Computed values

Calculations on Mg4ZnSe5 in P2_1 with r2SCAN+rVV10 yield a heat of formation of -1.32 eV per atom.
Calculations on Ca4AsCl5 in Cmmm with r2SCANh yield a heat of formation of -2.43 eV per atom.
With r2SCAN, we obtain for Ag2SiTe2Se in Cmc21 a heat of formation of -0.15 eV per atom.
Calculations on matlockite-type GdOCl with r2SCAN yield a heat of formation of -3.38 eV per atom. Measurements on it find a formation enthalpy of -981.5 kJ/mol, or -3.391 eV/atom (solution calorimetry in 1.000 N HCl).
Calculations on HfCu4Cd in F-43m with r2SCAN yield a heat of formation of -0.16 eV per atom.
With PBE0, we obtain for Lu2S3 in R-3c a heat of formation of -2.25 eV per atom.
With r2SCAN+rVV10, we obtain for SrZnAsF in P4/nmm a heat of formation of -2.14 eV per atom.
With r2SCAN, we obtain for ScFe6Ga6 in Immm a heat of formation of -0.28 eV per atom.
With r2SCAN, we obtain for Sc4Co3Al16 in P4/mmm a heat of formation of -0.47 eV per atom.
Calculations on stannite-type Ag2ZnSnS4 with r2SCAN+rVV10 yield a heat of formation of -0.47 eV per atom.
Calculations on Ni4H in Pm-3m with r2SCAN yield a heat of formation of 0.04 eV per atom.
With r2SCAN+rVV10, we obtain for Ag3SnTe3 in P2_1/c a heat of formation of -0.05 eV per atom.
Calculations on Cd6PdO8 in Fm-3m with r2SCAN yield a heat of formation of -1.13 eV per atom.
With r2SCAN, we obtain for NaCaBe2(BO3)2F in Cc a heat of formation of -2.94 eV per atom.
With HSEsol, we obtain for CdAlSbTe in Pmn2_1 a heat of formation of -0.39 eV per atom.
With r2SCAN, we obtain for Hf2Pd3P3 in Pnma a heat of formation of -0.89 eV per atom.
With r2SCANh, we obtain for thortveitite-type In2Ge2O7 in C2/m a heat of formation of -1.85 eV per atom.
Calculations on MnIrO4 in I4_1md with r2SCAN+rVV10 yield a heat of formation of -1.51 eV per atom.
With r2SCAN+U, we obtain for Fe8O9 in P-1 a heat of formation of -1.48 eV per atom.
With r2SCAN, we obtain for CdPt3O6 in Cmmm a heat of formation of -0.84 eV per atom.
Calculations on La4P3Se in Cmmm with r2SCAN+rVV10 yield a heat of formation of -1.99 eV per atom.
With r2SCAN+rVV10, we obtain for NiAs-type TiS a heat of formation of -1.63 eV per atom. Measurements on it find a formation enthalpy of -269.8 kJ/mol, or -1.398 eV/atom (thermochemical tables of Kubaschewski et al.).
With r2SCAN, we obtain for K2SO3 in P-3m1 a heat of formation of -1.86 eV per atom. When it is measured, the formation enthalpy is -1125 kJ/mol (298 K).
With r2SCAN, we obtain for Na5ReO6 in C2/m a heat of formation of -1.91 eV per atom.
Calculations on Ho2Sn2O7 in Fd-3m with r2SCANh yield a heat of formation of -2.88 eV per atom.
Calculations on Mo2TeSe3 in Pbcm with r2SCAN+rVV10 yield a heat of formation of -0.63 eV per atom.
With r2SCAN, we obtain for Mg2Pd3In3 in R-3m a heat of formation of -0.57 eV per atom.
With r2SCAN, we obtain for BeGeAsP in Cc a heat of formation of -0.29 eV per atom.
Calculations on DyFe2B2 in Fddd with r2SCAN yield a heat of formation of -0.28 eV per atom.
Calculations on BaP4Te2 in Pnma with r2SCAN+rVV10 yield a heat of formation of -0.64 eV per atom.
With HSE06+D3, we obtain for chalcopyrite CdGeP2 in I-42d a heat of formation of -0.13 eV per atom. Experimentally, it has a formation enthalpy of -97.2 kJ/mol.
Calculations on TaNbO4 in I41 with r2SCAN yield a heat of formation of -2.83 eV per atom.